Formula	Symmetry	Case	experiment	Functional	Computed band gap [eV]
Zn2PtPd3	P4/mmm	-	-	HSE06 hybrid DFT	0.00
(11-20) Mn3N surface	P-6m2	3.8 Å film	-	PBEsol+DMFT	0.00
RbVO3	Pbcm	(010) surface, 22.6 Å film	bulk RbVO3 (Pbcm): band gap 3.1 eV (powder, 295 K, diffuse reflectance)	r2SCAN meta-GGA	3.13
MoIrAl	-	(001) film, about 11 Å thick ({10-10} on the underlying hexagonal axes), with Ge for the outermost Al	-	DFT (PBEsol)	0.00